Computed values

* NaSnGaF6 (P312): GGA-PBEsol volume per atom 14.4 Å³/atom
* LiFeBr4 (I-4): r2SCAN0 volume per atom 31.9 Å³/atom
* Lu2Se3 (C2/c, #15): HSE volume per atom 27.3 Å³/atom
* AlAuCuHf (F-43m, #216): r²SCAN volume per atom 16.3 Å³/atom
* TaCu2 (P6/mmm): HSE volume per atom 13.7 Å³/atom
* ordered Mg0.4Cd0.6S (R3m, #160): AM05 volume per atom 24.4 Å³/atom
* ZrCoNi4 (F-43m), at 2.5 GPa: PET-OMat-S (machine-learned potential) volume per atom 12.4 Å³/atom
* HgMg2S6Zn3 (P3m1, #156): PET-OMat-S (machine-learned potential) volume per atom 22.2 Å³/atom
* CoTi4V (P4/mmm, #123): GGA-PBEsol volume per atom 14.5 Å³/atom
* AsBi2PSn2Zn2 (P1, #1): HISS volume per atom 28.3 Å³/atom
* AgBaSSe2Y (Cmcm, #63): GGA-PBEsol volume per atom 24.8 Å³/atom
* Zr3MoCN3 (Amm2): PET-MAD-S 1.6 (machine-learned potential) volume per atom 11.8 Å³/atom
* GaLaNSi (P4/nmm, #129): GGA-PBEsol volume per atom 17.3 Å³/atom
* Fe2Pt (Fm-3m, #225): TM volume per atom 16.0 Å³/atom
* IrB (Pnma): MACE-MPA-0 (machine-learned potential) volume per atom 11.1 Å³/atom
* ClI3Sb4Se4 (Cm, #8): HSE06+D3(BJ) volume per atom 30.0 Å³/atom
* cubic BH4Rb (F-43m, #216): SevenNet-0+D3(BJ) (machine-learned potential) volume per atom 13.6 Å³/atom
* AlGaIn3P5 (Cm, #8), at 4 gigapascals: PET-OMat-S (machine-learned potential) volume per atom 22.8 Å³/atom
* Al3CoIr2 (P-3m1, #164): LDA volume per atom 12.5 Å³/atom
* Al3InN3P (Amm2, #38): vdW-DF2 volume per atom 14.7 Å³/atom
* SbRh3 (Pm-3m), -1.2% biaxial strain in the (001) plane: PET-OMat-S (machine-learned potential) volume per atom 15.3 Å³/atom
* Mg6O7Zn (R-3m, #166): r²SCAN volume per atom 9.3 Å³/atom
* InMg5 (P-62m, #189): revTPSS volume per atom 22.4 Å³/atom
* V2CN (Amm2): SOGGA volume per atom 9.3 Å³/atom
* LuO4Sb (C2/c, #15): revPBE0+SOC volume per atom 12.2 Å³/atom
* Si4TaTi (C2/m, #12): PET-OMAD-S (machine-learned potential) volume per atom 14.1 Å³/atom
* LaOF (F-43m): B1WC volume per atom 15.3 Å³/atom; vs expt.: LaOF (R-3m): volume = 15.96 Å³/atom (diffraction)
* AuInS4 (C2/m, #12): GGA-PBEsol volume per atom 20.0 Å³/atom
* Mo3Ta (P4/mmm, #123): r²SCAN volume per atom 16.2 Å³/atom
* GaSSeTl (C2/m, #12), uniaxial [100] strain of -3%: r2SCAN+rVV10 volume per atom 25.1 Å³/atom
* chalcopyrite AgGaS2, -4.5% isotropic strain within the (001) plane: optB88-vdW volume per atom 22.0 Å³/atom; vs expt.: unstrained AgGaS2 (I-42d): volume = 21.30 Å³/atom (diffraction)
* CaNi (P63/mmc, #194): GGA-PBEsol volume per atom 21.1 Å³/atom